{"formula": "tetragonal NbNiAl", "sg": "I4mm, #107", "xc": "DFT (r2SCAN)", "number of 4d electrons per niobium atom in filled states": 4.4, "DOS-weighted average of E − EF over occupied Nb 4d states [eV]": -2.17, "number of 3d electrons per nickel atom in filled states": 8.9, "DOS-weighted average of E − EF over occupied Ni 3d states [eV]": -2.24, "number of 3p electrons per aluminum atom in filled states": 2.3, "DOS-weighted average of E − EF over occupied Al 3p states [eV]": -3.73}
{"formula": "tetragonal Y₂SnTe", "sg": "I4₁/amd, #141", "case": "Mössbauer hyperfine parameters of 119Sn", "xc": "r2SCAN+rVV10", "Sn Mössbauer isomer shift with respect to CaSnO₃ or SnO₂ [mm/s]": 1.87, "quadrupole splitting ΔEQ of Sn [mm/s]": 0.21, "tin electric field gradient (Vzz) [×10²¹ V/m²]": -2.58, "Sn-site field-gradient asymmetry parameter": 0.00}
{"formula": "Ir5Zn", "sg": "P4/mmm", "xc": "DFT (r2SCAN)", "remark": "metallic, and in good metals electrons carry most of the heat", "ratio of bulk to shear moduli (K/G)": 1.91, "compressional wave velocity [km/s]": 5.06, "speed of sound (transverse waves) [km/s]": 2.81, "average elastic wave velocity vm [km/s]": 3.13, "θD [K]": 385, "amorphous limit of the lattice thermal conductivity [W/m·K]": 1.0}
{"formula": "cubic BaSi₆", "sg": "Im-3m, #229", "measured": "BaSi6 (Cmcm): volume = 19.84 Å³/atom (293 K, diffraction)", "xc": "DFT (r2SCAN)", "V/N [A^3/atom]": 21.9}
{"formula": "monoclinic La₂PdPtZn", "sg": "P2₁/m, #11", "xc": "DFT (r2SCAN)", "density of electronic states at εF [per eV per atom]": 0.61}
{"formula": "AcNpO4", "sg": "C2/c", "xc": "r2SCAN shifted to the HSE06 gap", "static refractive index n(0)": 2.08, "electronic contribution to the dielectric constant": 4.33, "refractive index n (λ = 589 nm)": 2.14, "long-wavelength refractive-index anisotropy": 0.272, "birefringence at 589 nm": 0.301, "reciprocal dispersive power": 20}
{"formula": "Ta2C", "sg": "Pnnm", "xc": "DFT (r2SCAN)", "plasma frequency [eV]": 3.35, "square root of the mean-square Fermi velocity [×10⁵ m/s]": 5.14, "ρ·λ [×10⁻¹⁶ Ω m²]": 23.9, "lowest free-carrier plasma energy [eV]": 3.16, "maximum plasma frequency [eV]": 3.47, "best-axis ρλ [×10⁻¹⁶ Ω m²]": 22.1}
{"formula": "triclinic CsTlGeTe₃", "sg": "P-1, #2", "xc": "r2SCAN+rVV10", "germanium electric field gradient (Vzz) [×10²¹ V/m²]": 4.81, "Ge-site field-gradient asymmetry parameter": 0.82, "abs(CQ) for Ge [MHz]": 22.8, "highest Ge NQR frequency [MHz]": 3.58}
{"formula": "SrUO4", "sg": "R-3m", "xc": "DFT (r2SCAN)", "incompressibility [GPa]": 147}
{"formula": "monoclinic Cs₂Sb₄O₁₁", "sg": "C2/m, #12", "xc": "DFT (r2SCAN)", "nearest-neighbour bond length d(Sb–O) [Å]": 1.93, "nearest-neighbour bond length d(Cs–O) [Å]": 3.01}
{"formula": "monoclinic AsTeSe", "sg": "C2/m, #12", "xc": "GW (G0W0 from r2SCAN)", "theoretical bandgap [eV]": 0.72}
{"formula": "orthorhombic SrNi₆P₂", "sg": "Cmmm, #65", "xc": "DFT (r2SCAN)", "elastic stiffness constant C11 [GPa]": 161, "elastic stiffness constant C12 [GPa]": 90.7, "elastic stiffness constant C13 [GPa]": 89.3, "elastic stiffness constant C22 [GPa]": 92.6, "elastic stiffness constant C23 [GPa]": 95.3, "elastic stiffness constant C33 [GPa]": 121}